According to PBE+D3(BJ), In2CdSe4 in I-42m (remark: doubtful: it includes the strain energy of another functional's geometry) has an E_form of -0.54 eV/atom. According to LDA, In2SbI in P-6m2 has an electronic density of states near the Fermi level (within about 0.2 eV) of 0.391 states/eV per atom. According to LDA, a sheet of Zr2As2ClBr has an E_form of -1.17 eV/atom. At the rSCAN level, HfCl3 in P63/mcm (remark: doubtful) shows an electronic density of states near the Fermi level (within about 0.2 eV) of 0.298 states/eV per atom. According to LDA, Zr4ZnMgO10 in Amm2 has an E_form of -3.54 eV/atom. At the MACE-MPA-0 (machine-learned potential) level, Mg3CdZn2O6 in Cm (+1.5% uniaxial strain along [010]) shows a ΔE vs. the undeformed cell of 0.937 meV atom⁻¹ and a tension-positive uniaxial stress of 1.529 GPa. At the PET-OMat-S+D3(BJ) (machine-learned potential) level, In2PAs in R3m shows a cell volume per atom of 27.0 Å³ per atom. According to PET-MAD-S 1.6 (machine-learned potential), Ni2PI in Cm ((001) plane strained biaxially by +3.6%, remaining dimensions unchanged) has a ΔE vs. the undeformed cell of 34.05 meV atom⁻¹ and an avg. in-plane stress (+ = tension) of 7.962 GPa. At the PBEsol level, AlGaCu2O4 in P-3m1 shows a lowest Γ-point phonon frequency excluding acoustic modes (imaginary reported as negative) of 60.92 1/cm. At the PBEsol level, Ti2ZrHfSi4 in Pmmm (under 6 GPa pressure) shows a cell volume per atom of 15.0 Å³ per atom. According to MACE-MPA-0 (machine-learned potential), Al7NiPt2Ru4 in P4mm (uniaxial strain ε = +1.2% along [110]) has a ΔE vs. the undeformed cell of 1.536 meV atom⁻¹ and a tension-positive uniaxial stress of 3.003 GPa. According to PET-OMAD-S (machine-learned potential), Bi2Ag2Au in Cmce (ε_biax = +2.4% in the (100) plane) has a ΔE vs. the undeformed cell of 7.131 meV atom⁻¹ and an avg. in-plane stress (+ = tension) of 1.842 GPa. According to rigid-ion Morse (force field), cubic ZrBaO3 in Pm-3m (uniaxial strain ε = -1.2% along [001]) has a cell volume per atom of 14.7 Å³ per atom. Experimentally, unstrained ZrBaO3 (Pm-3m) has a volume of 14.73 Å³/atom (diffraction). According to PBEsol, NiRhRu2 in P2/m (under 5 GPa pressure) has a calculated bandgap energy of 0.00 eV. At the PBEsol level, MoHfCN in Pm (ε_biax = +0.5% in the (001) plane) shows an a-axis length of 5.287 Å, a unit cell dimension b of 5.840 Å, a c of 5.265 Å, a crystal density of 10.63 g/cc, a mean NN distance of 2.084 Å and a minimum first-shell coordination distance d_min of Hf of 2.093 Å. At the PBE level, Ti3NbSi4 in Pmmm (ε_biax = -1.5% in the (100) plane) shows an a-axis length of 3.638 Å, a unit cell dimension b of 4.339 Å, a c of 7.468 Å, a crystal density of 4.914 g/cc, a mean NN distance of 2.598 Å and a minimum first-shell coordination distance d_min of Si of 2.579 Å. According to SCAN, Zn2Be2S3Se in P3m1 has an electron effective mass m* of 0.39 m_0. According to MACE-MPA-0+D3(BJ) (machine-learned potential), half-Heusler SnPtZr has a cell volume per atom of 21.3 Å³ per atom. According to MS2, zinc blende SnGe (under 6 GPa pressure) has a cell volume per atom of 26.2 Å³ per atom. At the PBEsol level, Ge3SiO8 in C2 (ε_biax = -1% in the (001) plane) shows an electron effective mass m* of 0.50 m_0. According to optB86b-vdW, HgBa in Pm-3m (ε_biax = -1% in the (001) plane) (remark: without LO-TO splitting) has a highest Γ-point phonon frequency of 79 1/cm. According to r2SCAN, CrZn2ScO5 in P63/mmc has a max. atomic spin moment ms of 2.910 μ_B. According to LDA, TiZrSe4 in I-4m2 has a cell volume per atom of 23.1 Å³ per atom. Experiment gives TiZrSe4 (P2/m) a volume of 23.13 Å³/atom (diffraction). At the r2SCAN level, Pt2SrBaO6 in P-6m2 (under 5 GPa pressure) shows an a-axis length of 5.460 Å, a c of 5.439 Å, a crystal density of 8.408 g/cc, a mean NN distance of 2.169 Å, a minimum first-shell coordination distance d_min of Sr of 2.731 Å and a maximum first-shell Sr–neighbour separation r_max of 2.731 Å. At the PBEsol level, Ta2O5 in Cmmm (+0.8% biaxial strain in the (001) plane) shows an a-axis length of 3.870 Å, a unit cell dimension b of 13.11 Å, a c of 3.857 Å, a crystal density of 7.499 g/cc, a mean NN distance of 1.944 Å and a minimum first-shell coordination distance d_min of Ta of 1.914 Å. When unstrained Ta2O5 (rhombic) is measured, the density is 8.2 g/cm³. At the rVV10 level, B2NAs in C2/m (ε_biax = -2% in the (001) plane) shows an a-axis length of 12.85 Å, a unit cell dimension b of 2.609 Å, a c of 5.415 Å, a crystal density of 4.220 g/cc, a mean NN distance of 1.637 Å and a minimum first-shell coordination distance d_min of N of 1.446 Å. According to AM05, diamond-cubic Ge has a cell volume per atom of 23.5 Å³ per atom. As measured, it has a volume of 22.63 Å³/atom (298 K, diffraction). According to PBE+D3(BJ), Al2AsSb in R3m ([1-100], [0001] shear strain component = +3%) (remark: without LO-TO splitting) has a highest Γ-point phonon frequency of 362 1/cm. According to PET-OMat-S (machine-learned potential), GaAgTe2 in Pmn21 has an energy relative to the I-42d ordering of 55.25 meV atom⁻¹. According to PW91, TiKO3 in P4mm has an electronic density of states near the Fermi level (within about 0.2 eV) of 0.541 states/eV per atom. At the AM05 level, Ga4Na in I4/mmm (uniaxial strain ε = +0.5% along [001]) shows an electronic density of states near the Fermi level (within about 0.2 eV) of 0.201 states/eV per atom, a ΔE vs. the undeformed cell of 0.217 meV atom⁻¹ and a tension-positive uniaxial stress of 0.562 GPa. According to r2SCAN, HgLiNa in P-6m2 (at the lattice parameters of NaAuHg) has a calculated bandgap energy of 0.00 eV.